Z phase (CrNNb), +1% uniaxial strain along [001]
functional: OFR2
volume: 11.0 Å³/atom
lab value: unstrained CrNNb (P4/nmm): volume = 11.36 Å³/atom (diffraction)

Mg$_2$PbS$_3$ (P$\bar{3}$m1, No. 164), -1% biaxial strain in the (0001) plane
functional: HSE06 hybrid DFT
calculated bandgap: 1.71 eV